DFT results

Within r2SCAN, of the electrons alone, at long wavelengths, Li2P2S6 (C2/m) is found to have a refractive index anisotropy (Δn) of 0.321 and a refractive index n of 2.212.
NaCu4S4 (P-3m1) was studied in r2SCAN+rVV10, where its net spin moment equals 0.00 μ_B/atom.
MgAl2B6 (P6/mmm) was studied in r2SCAN with the coupling to phonons, where its r2SCAN Sommerfeld coefficient equals 2.37 mJ/(mol K²).
Within DFT (r2SCAN), alpha-cristobalite O2Si is found to have a calculated density of 2.32 g/cm³, a formation energy ΔEcp relative to the most competing phases of 7 meV per atom and an atomization energy per atom of 6.46 eV per atom. As measured, O2Si (P41212) has a density of 2.3 g/cm³ (cristobalite, listed as specific gravity) and a cohesive energy of 6.4 eV per atom (α-cristobalite).
AsPt3Sr (P4mm) was studied in DFT (r2SCAN), where its calculated density equals 12.80 g/cm³ and its electronic DOS g(EF) equals 0.64 per eV per atom.
Within r2SCAN with independent particles and HSE06's gap, Sn4O(PO4)2 (I-4) is found to have a high-frequency dielectric constant ε∞ in the independent-particle approximation of 3.89, an Abbe number of 15.2, a polarization anisotropy of the absorption onset of 0.24 eV and an α at λ = 589 nm of 0.00 per μm.
F6GaNb (R-3) was studied in G0W0 with spin-orbit coupling, where its calculated Eg equals 6.74 eV.
Within r2SCAN with independent particles and HSE06's gap, at 589 nm, beta-SbO2 (C2/c) is found to have a birefringence at 589 nm (if below the direct band gap) of 0.138 and a refractive index n at 589 nm (below the direct band gap) of 2.20.
Ru3B5 (P-6m2) was studied in phonons alone in r2SCAN, at 300 K, where its electron λ_mfp (300 K, r2SCAN) equals 15.5 nm.
AsSc2Zr (I-4) was studied in DFT (r2SCAN), where its E_f equals -0.83 eV per atom.
Ta2Te6Ti (P-31m) was studied in r2SCAN+rVV10, where its calculated density equals 7.94 g/cm³, its formation energy ΔEcp relative to the most competing phases equals 26 meV per atom, its atomization energy per atom equals 4.60 eV per atom and its electronic DOS g(EF) equals 0.61 per eV per atom.
Within DFT (r2SCAN), Ca2HgTe (Cmcm) is found to have an E_f of -1.18 eV per atom.
Within r2SCAN+rVV10, Ti2CdC (P63/mmc) is found to have a width of the spectral range with hyperbolic behavior of 0.00 eV, a C* (CIE L*C*h) of 7, a CIE L* of 71, an a* of 6, a yellowness (b*) of -3 and a smallest principal plasma frequency ħω_p of 1.98 eV.
Within DFT (r2SCAN), α-FeNaO2 is found to have an E_f of -1.74 eV per atom. When it is measured, the formation enthalpy is -698 kJ/mol (trigonal, 298 K).
Cs3O14V5 (P31m) was studied in at 0 K, PBEsol, where its largest clamped electro-optic coefficient equals 13.19 pm/V, its maximum n³r (clamped) equals 113.9 pm/V and its maximum clamped n³r/ε (ε along the applied field) equals 5.24 pm/V.
Within DFT (r2SCAN), B10HOs6Ru2 (P-3m1) is found to have a calculated density of 13.43 g/cm³, an atomization energy per atom of 6.84 eV per atom and an electronic DOS g(EF) of 0.233 per eV per atom.
Within r2SCAN+rVV10, InS2Y (R-3m) is found to have a pressure dependence of the mean index of refraction d⟨n⟩/dP of 36.55 10⁻³ per GPa, a maximum stress-optic constant C of 35.88 per TPa, a maximum acousto-optic figure of merit M2 for longitudinal waves of 77.69 10⁻¹⁵ s³/kg and a largest Brillouin scattering figure of merit n⁷p²/ρv of 4888 10⁻⁹ m² s/kg.
ScFe4Si2 (Pnnm) was studied in DFT (r2SCAN), where its calculated density equals 5.84 g/cm³, its formation energy ΔEcp relative to the most competing phases equals 20 meV per atom, its atomization energy per atom equals 4.96 eV per atom and its electronic DOS g(EF) equals 0.49 per eV per atom.
NaNbO3 (R3m) was studied in hybrid DFT (HSE06), where its calculated minimum direct band gap equals 4.80 eV. Experimentally, NaNbO3 (Pbcm) has a smallest direct gap of 4.45 eV (295 K, spectroscopic ellipsometry).
Within r2SCAN+rVV10, HgI5La (Pm) is found to have a calculated Eg of 1.52 eV.
Within hybrid DFT (HSE06), O3RaZr (Pm-3m) is found to have a calculated Eg of 4.69 eV.
Within DFT (r2SCAN), GaRuTh (P-62m) is found to have an E_f of -0.65 eV per atom.
Cu2Si2Ti (I4/mmm) was studied in r2SCAN+rVV10, where its E_f equals -0.31 eV per atom.
Cs2F5OV (I4mm) (gap: HSE06, wavelength: 247, thickness: 500) was studied in DFT (r2SCAN), where its calculated Kane energy EP of the lowest direct interband transition equals 0.00 eV.